Computed values

rhombohedral InAl3PAs3(11-20) surface in R3m, #160, 8.1 Å thin film / DFT-r2SCAN / ionization potential (IP): 5.63 eV
hexagonal BaCu2In(10-10) surface in P6_3/mmc, #194, 11.7 Å thin film / DFT-r2SCAN / electron work function: 2.70 eV
FeRhS4 in P21/c, (010) surface, 11.0 Å film / r2SCAN+rVV10 (remark: doubtful: it includes the strain energy of another functional's geometry) / E_surf: 0.79 J/m^2
monoclinic W2Mo2P5As3 in Cm, #8, neutral vacant arsenic site (Va_As) (next to 2 Mo, 1 P and 1 W), 36-atom simulation cell, with respect to the elemental phases / PET-OMat-S (machine-learned potential) / energy of formation: 2.14 eV
trigonal SrGeTeO6(11-20) surface in P312, #149, 7.6 Å thin film / DFT-HSE06 / conduction band minimum below the vacuum level: 4.38 eV
Zn3SiGe2P6 in C2 / DFT-r2SCAN / bulk modulus B: 88 GPa
tetragonal Ga2S2Se in I4_1md, #109 / DFT-HSE06 / volume per atom: 25.2 Å^3/atom
Y3In3Ga2N8 in Pm, neutral Y-on-In antisite (site 1 of 3), 32-atom cell, from the pure elements / DFT-PBEsol / energy of formation: -3.04 eV
La3In2 in Immm, (010) surface, 7.4 Å film / mBEEF (remark: doubtful: it includes the strain energy of another functional's geometry) / E_surf: 0.90 J/m^2
tetragonal VRu2Zn in P4/mmm, #123 / r2SCAN+SOC / E_f: -0.30 eV per atom
rhombohedral Mn2Fe2Co(10-11) surface in R-3m, #166, 6.3 Å thin film / DFT-PBEsol (remark: doubtful) / magnetization M: 1.28 μB per atom
monoclinic TiVS3(100) surface in P2_1/m, #11, 11.4 Å thin film / DFT-r2SCAN (remark: doubtful) / magnetization M: 0.21 μB per atom
hexagonal TaCo3(0001) surface in P6_3/mmc, #194, 10.3 Å thin film / PBEsol+DMFT / maximum PM-phase persistent d-shell moment: 0.535 Bohr magnetons / maximum instantaneous local moment of a d shell: 1.508 Bohr magnetons / ratio of the quasiparticle effective mass to the band mass: 1.716
tetragonal Zr3Co2Au in P4/mmm, #123 / PBEsol+DMFT / maximum PM-phase persistent d-shell moment: 0.448 Bohr magnetons / maximum instantaneous local moment of a d shell: 1.489 Bohr magnetons
tetragonal Zr2Pt2GaBi in I-42d, #122 / MS0 (remark: doubtful: it includes the strain energy of another functional's geometry) / E_f: -1.04 eV per atom
tetragonal Ba2AgZn4Ge3 in P-4m2, #115, neutral vacant zinc site (Va_Zn) (site 2 of 3), calculated in a cell of 40 atoms / DFT-HSE06 / DOS within ~0.4 eV of E_F: 0.286 states/eV per atom
tetragonal Y4Ir3Au in P4/mmm, #123 / DFT-PBEsol / volume per atom: 20.1 Å^3/atom
cubic Cs2MnBr6(110) surface in Fm-3m, #225, 11.2 Å thin film / HISS / magnetization M: 0.33 μB per atom
rhombohedral PtCu3 in R-3m, #166 / DFT-r2SCAN / cell length a: 2.659 angstrom / length of lattice vector c: 49.85 angstrom
orthorhombic AgRh3Ni5 in Fmm2, #42 / DFT-HSE06 / magnetization M: 0.86 μB per atom
Ti2MoCu in Fm-3m / DFT-r2SCAN / DOS within ~0.4 eV of E_F: 0.773 states/eV per atom
Rb2ReCl6 in Fm-3m / LDA (VWN) (remark: not the ground state) / magnetization M: 0.33 μB per atom
rhombohedral germanium(II) iodide in R-3m, #166, nanosheet, 3-layer slab / rVV10 / ionization potential (IP): 6.00 eV
Ti4In3 in P63/m / DFT-HSE06 / computed bandgap: 0.00 eV
SnS2 in I-42d, (110) surface, 8.1 Å film / sX-LDA / ionization potential (IP): 7.23 eV; vs experimental value: SnS2 (P-3m1): ionisation energy 6.44 eV (single crystal, 300 K, slight surface contamination, possible band bending, XPS)
yttrium monoaluminate perovskite / DFT-PBEsol / volume per atom: 10.1 Å^3/atom; vs experimental value: YAlO3 (P63/mmc): volume 12.34 Å³/atom (diffraction)
tetragonal Ge2C(110) surface in I4_1/amd, #141, 7.4 Å thin film / DFT-HSE06 / electron work function: 5.21 eV
tetragonal BaMg2AgSi(100) surface in I4mm, #107, 4.5 Å thin film / DFT-PBEsol / DOS within ~0.2 eV of E_F: 0.508 states/eV per atom
Mg2Pb2TeSSe2 in P-1 / DFT-HSE06 / density: 6.347 g/cm3 / mean nearest-neighbour distance: 2.804 angstrom / cell length a: 7.348 angstrom / b: 8.202 angstrom / length of lattice vector c: 8.228 angstrom / mean S–neighbor distance (6 nearest neighbors): 2.932 angstrom
In2Ga3As3Sb2 in Imm2, (100) surface, 6.3 Å film / DFT-HSE06 (remark: doubtful: it includes the strain energy of another functional's geometry) / E_surf: 0.52 J/m^2
cubic RbK2P in Fm-3m, #225, sulfur-on-phosphorus substitution (S_P), substitution level 1/8 / PET-OMat-S (machine-learned potential) / substitution energy E_sub: -1.33 eV
tetragonal Nb2MnSi2(100) surface in P4/mbm, #127, 9.5 Å thin film / DFT-r2SCAN (remark: not the ground state) / electron work function: 3.84 eV